Simulation summary

Within LDA, tetragonal Au1 Cu1 Sn1 [I4/mmm] is found to have a V/N of 17 Å^3/atom.
Within AM05, tetragonal F4 La2 S2 Sr1 [I4/mmm] ((001) biaxial strain, ε = -1%) is found to have a V/N of 18 Å^3/atom.
Within HSE, orthorhombic Ag4 Ni1 Rh1 [Pmmm] (remark: doubtful) is found to have a V/N of 16 Å^3/atom.
RbKCd2P2 [P-3m1] was studied in BEEF-vdW, where its V/N equals 31 Å^3/atom.
Within EAM (force field), orthorhombic Au1 Co2 Fe2 Ti1 [Imm2] ((001) biaxial strain, ε = +1%) is found to have a V/N of 13 Å^3/atom.
Within r²SCAN, rhombohedral Sc2 Zn2 Zr3 [R3m] is found to have a V/N of 21 Å^3/atom.
monoclinic Ni2 Pt2 Ti1 [C2/m] was studied in GGA-PBEsol, where its V/N equals 13 Å^3/atom.
monoclinic Bi3 Hf1 Hg1 La1 [P2₁/m] was studied in optB88-vdW, where its V/N equals 30 Å^3/atom.
rhombohedral Co1 I3 [R3̄] was studied in LDA, where its V/N equals 28 Å^3/atom.
CsRbAu2F8 [Imm2] was studied in GGA-PBEsol, where its V/N equals 18 Å^3/atom.
Within GGA-PBEsol, tetragonal S2 Se1 Te1 Zn4 [I4̄2m] is found to have a V/N of 22 Å^3/atom.
monoclinic Cd1 Hg4 S2 Se1 Te2 [Cm] was studied in GGA-PBEsol, where its V/N equals 29 Å^3/atom.
BiO2 [C2/c] (+3% uniaxial strain along [001]) was studied in r²SCAN, where its V/N equals 15 Å^3/atom. When unstrained BiO2 (C2/c) is measured, the volume is 13.98 Å³/atom (diffraction).
Within r²SCAN, MnCoZn4 [P4/mmm] (remark: doubtful) is found to have a V/N of 13 Å^3/atom.
Within HSE, TaW3Ni2 [Fmm2] is found to have a V/N of 14 Å^3/atom.
Within HSE, tetragonal VP (vanadium phosphide) [I4₁md] is found to have a V/N of 13 Å^3/atom. In the lab, VP (P63/mmc) shows a volume of 13.62 Å³/atom (diffraction).